DFT results

r2SCAN predicts that Sr$_2$IrO$_3$ (Immm, No. 71) has a V/N of 15 A^3/atom.
r²SCAN+rVV10 gives InZr$_2$Se$_4$ (P2/m, No. 10) a V/N of 28 A^3/atom.
HSE06 predicts that Ca$_2$YNbO$_6$ (P2$_1$/c, No. 14) has a V/N of 13 A^3/atom.
r²SCAN+rVV10 predicts that rocksalt magnesium sulfide (Fm$\bar{3}$m, No. 225) has a V/N of 17 A^3/atom. As measured, it has a volume of 17.61 Å³/atom (diffraction).
r2SCAN gives Cd2SnSiAs4 (I-4) a V/N of 26 A^3/atom.
r2SCAN predicts that AgNO$_3$ (silver nitrate) (R3c, No. 161) has a V/N of 13 A^3/atom. As measured, AgNO3 (Pbca) has a volume of 12.97 Å³/atom (diffraction).
r²SCAN+U gives CuNi$_2$SeO$_6$ (P1, No. 1) a V/N of 10 A^3/atom.
r2SCAN gives NiAs-type manganese selenide a V/N of 20 A^3/atom. Experiment gives MnSe (P63mc) a volume of 24.70 Å³/atom (diffraction).
r2SCAN gives LaZnSbO (P4/nmm, No. 129) a V/N of 21 A^3/atom.
r²SCAN+rVV10 gives SrZrF$_6$ (strontium hexafluorozirconate) (Cmme, No. 67) a V/N of 14 A^3/atom.
HSE06 predicts that Nd$_2$SnTe (I4$_1$/amd, No. 141) has a V/N of 32 A^3/atom.
r2SCAN gives Zr$_4$WN$_4$ (I4/m, No. 87) a V/N of 13 A^3/atom.
r2SCAN gives Rb$_3$Ag$_3$P$_2$ (R$\bar{3}$m, No. 166) a V/N of 29 A^3/atom.
r2SCAN predicts that TaNb$_2$VTe$_8$ (P$\bar{3}$m1, No. 164) has a V/N of 28 A^3/atom.
HSE06 predicts that Zr$_3$SnO$_8$ (P$\bar{4}$3m, No. 215) has a V/N of 11 A^3/atom.
r²SCAN+rVV10 gives BiSc4Te3 (I4/mmm) a V/N of 26 A^3/atom.